Q: What does DFT-PBE give for orthorhombic HfTa [Cmmm, #65]?
A: The lattice constant a is 3.439 Å, the lattice constant b is 4.799 Å, the lattice constant c is 4.841 Å, the density is 14.94 g/cm³, the mean distance to the nearest neighbour is 2.952 Å and the shortest distance from Ta to its first shell of neighbours is 2.952 Å.

Task: estimate the DFT (LDA) result for tetragonal ordered Ta0.5Nb0.5Ru3 [P4/mmm, #123] (-0.8% equibiaxial strain in (001)).
Answer: lattice constant a 3.791 Å, lattice constant c 7.714 Å, density 13.18 g/cm³, mean distance to the nearest neighbour 2.681 Å, shortest distance from Nb to its first shell of neighbours 2.681 Å and longest distance from Nb to its first shell of neighbours 2.704 Å

Task: estimate the DFT-PBEsol result for trigonal ordered Na0.5Li2.5P [P3m1, #156] (+2% equibiaxial strain in (0001)).
Answer: lattice constant a 4.360 Å, lattice constant c 7.948 Å, density 1.518 g/cm³, mean distance to the nearest neighbour 2.530 Å, shortest distance from Na to its first shell of neighbours 2.673 Å and longest distance from Na to its first shell of neighbours 2.973 Å

Task: estimate the DFT-PBE result for monoclinic SnGeSi4N8 [Pm, #6].
Answer: lattice constant a 7.955 Å, lattice constant b 3.047 Å, lattice constant c 7.990 Å, density 4.107 g/cm³, mean distance to the nearest neighbour 1.784 Å and β of the conventional cell 119.8 °

Q: What does DFT-PBE give for monoclinic Sr2PbSnO6 [C2/m, #12] (+1.5% equibiaxial strain in (001))?
A: The lattice constant a is 10.34 Å, the lattice constant b is 5.982 Å, the lattice constant c is 5.922 Å, the density is 6.687 g/cm³, the mean distance to the nearest neighbour is 2.193 Å and the shortest distance from Sn to its first shell of neighbours is 2.102 Å.

Q: What does DFT-PBE give for alpha-NaOH?
A: The lattice constant a is 3.436 Å, the lattice constant c is 3.421 Å and the density is 1.971 g/cm³.
In experiments on NaOH (Cmcm), a = 3.404 Å (alpha, orthorhombic, 300 K, Cmcm setting, synchrotron powder X-ray diffraction, on the paper's own axes) and the density is 2.03 g/cm³.

Q: What does DFT-PBE give for Sr3Mn2P2As2 [C2/c]?
A: The lattice constant a is 12.47 Å, the lattice constant b is 10.16 Å, the lattice constant c is 7.290 Å and the β of the conventional cell is 100.1 °.

Task: estimate the DFT-PBEsol result for monoclinic RuFeS4 [P2/m, #10] (+1% equibiaxial strain in (010)).
Answer: lattice constant a 4.500 Å, lattice constant b 3.432 Å, lattice constant c 5.532 Å, density 5.541 g/cm³, mean distance to the nearest neighbour 2.250 Å and shortest distance from Fe to its first shell of neighbours 2.229 Å

Task: estimate the DFT-PBEsol result for θ-TaN [P-6m2] (-1.2% biaxial strain in the (0001) plane).
Answer: lattice constant a 2.889 Å, lattice constant c 2.884 Å, density 15.53 g/cm³, mean distance to the nearest neighbour 2.205 Å, shortest distance from Ta to its first shell of neighbours 2.205 Å and longest distance from Ta to its first shell of neighbours 2.205 Å
When unstrained TaN (WC type, P-6m2) is measured, a = 2.936, c = 2.886 Å. When unstrained TaN (hexagonal) is measured, the density is 14.34 g/cm³ (X-ray).

Q: What does DFT-PBEsol give for spinel CoCr2O4 [Fd-3m]?
A: The lattice constant a is 8.305 Å, the density is 5.263 g/cm³, the mean distance to the nearest neighbour is 1.966 Å, the shortest distance from Co to its first shell of neighbours is 1.957 Å and the longest distance from Co to its first shell of neighbours is 1.957 Å.
Measurements on it find a = 8.332 Å (spinel, X-ray diffraction) and a density of 5.14 g/cm³ (cubic).

Task: estimate the DFT-PBEsol result for orthorhombic ordered Ta0.25Nb0.75N [Imm2, #44] (+1.2% equibiaxial strain in (001)).
Answer: lattice constant a 2.990 Å, lattice constant b 11.17 Å, lattice constant c 5.081 Å, density 10.09 g/cm³, mean distance to the nearest neighbour 2.194 Å and shortest distance from Nb to its first shell of neighbours 2.198 Å

Task: estimate the DFT-PBEsol result for hexagonal Hf5CuSn3 [P63/mcm, #193] (+1.2% strain applied along the [0001] axis).
Answer: lattice constant a 8.457 Å, lattice constant c 5.814 Å, density 12.10 g/cm³, mean distance to the nearest neighbour 2.790 Å, shortest distance from Hf to its first shell of neighbours 2.653 Å and longest distance from Hf to its first shell of neighbours 3.093 Å
Measurements on unstrained Hf5CuSn3 (P63/mcm) find a = 8.51 Å (X-ray powder diffraction).

Q: What does DFT-PBEsol give for tetragonal IrCu2 [I4/mmm, #139] (-0.5% equibiaxial strain in (110))?
A: The lattice constant a is 2.635 Å, the lattice constant c is 10.64 Å, the density is 14.36 g/cm³, the mean distance to the nearest neighbour is 2.531 Å, the shortest distance from Cu to its first shell of neighbours is 2.498 Å and the longest distance from Cu to its first shell of neighbours is 2.635 Å.

Task: estimate the DFT-PBE result for monoclinic Fe3CoB4 [Pm, #6] (-0.75% equibiaxial strain in (001)).
Answer: lattice constant a 3.941 Å, lattice constant b 2.948 Å, lattice constant c 5.416 Å, density 7.118 g/cm³, mean distance to the nearest neighbour 1.952 Å and shortest distance from Co to its first shell of neighbours 2.095 Å

Q: What does DFT-PBE give for Sc3In2N5 [I4/mmm] (+0.5% biaxial strain in the (001) plane)?
A: The lattice constant a is 3.261 Å, the lattice constant c is 22.94 Å, the density is 5.918 g/cm³, the mean distance to the nearest neighbour is 2.250 Å, the shortest distance from N to its first shell of neighbours is 2.194 Å and the longest distance from N to its first shell of neighbours is 2.374 Å.

Q: What does DFT-PBE give for Sn7Si [P-43m]?
A: The lattice constant a is 6.492 Å, the density is 5.215 g/cm³ and the mean distance to the nearest neighbour is 2.749 Å.